Q: What does GGA-PBE give for HfZrTi2O8 in No. 21?
A: The calculated E_gap is 2.29 eV.

Task: estimate the GLLB-SC result for an isolated sheet of MoO3 (biaxially strained in plane by -1%).
Answer: calculated E_gap 3.36 eV

Task: estimate the GFN1-xTB (tight binding) result for Si3CGe2 in No. 8.
Answer: calculated E_gap 0.00 eV

Q: What does rev-vdW-DF2 give for ordered GeSe0.2Te0.8 in No. 139?
A: The calculated E_gap is 0.00 eV.

Task: estimate the HSE06@PBE result for GaB3N3P in No. 156 (same cell size and shape as AlB3N3P).
Answer: calculated E_gap 1.30 eV

Task: estimate the SCAN result for BaFe2PAs in No. 107.
Answer: calculated E_gap 0.00 eV

Task: estimate the GGA-PBEsol result for KMgSb in No. 186.
Answer: calculated E_gap 0.58 eV

Task: estimate the GGA-PBEsol result for Ti2TaC2N in No. 107.
Answer: calculated E_gap 0.00 eV

Task: estimate the GGA-PBE result for 4H-SiC (biaxial ε_∥ = +1%, (0001) plane).
Answer: calculated E_gap 2.23 eV
In the lab, unstrained SiC (4H, P63mc) shows a band gap of 3.23 eV (approximate).

Task: estimate the r²SCAN result for ordered Mg0.5Zn0.5O in No. 31.
Answer: calculated E_gap 2.37 eV
Experiment gives Mg0.5Zn0.5O (alloy) a band gap of 4.5 eV (film, metastable solid solution).

Task: estimate the GGA-PBEsol result for TiMoCo6 in No. 187 (biaxial ε_∥ = -1.2%, (0001) plane).
Answer: calculated E_gap 0.00 eV

Q: What does rev-vdW-DF2 give for rhombohedral CrBr3 ((0001) in-plane biaxial strain of -1.5%, no out-of-plane cell relaxation)?
A: The calculated E_gap is 1.33 eV.
Experiment gives unstrained CrBr3 (R-3) an optical gap of 1.68 eV (4.2 K, optical absorption).

Q: What does HSE06@PBE give for HfGe2SiO8 in Cmmm?
A: The calculated E_gap is 4.16 eV.

Q: What does GGA-PBE give for Hf2ZrNbSi4 in No. 47 (under 12 GPa pressure)?
A: The calculated E_gap is 0.00 eV.

Task: estimate the GGA-PBEsol result for ordered Hf0.5Ti0.5O2 in No. 47 (strained +2.25% in shear between [100] and [001]).
Answer: calculated E_gap 1.88 eV
Measurements on Hf0.5Ti0.5O2 (orthorhombic, Pbcn) find an optical gap of 3.42 eV (nanostructure, nanocrystalline sputtered film, allowed indirect transition, optical transmission).

Task: estimate the WC result for rutile HfO2 (under 12 GPa pressure).
Answer: calculated E_gap 4.10 eV
Experiment gives HfO2 (phase not stated) at ambient pressure a band gap of 5.65 eV (300 K).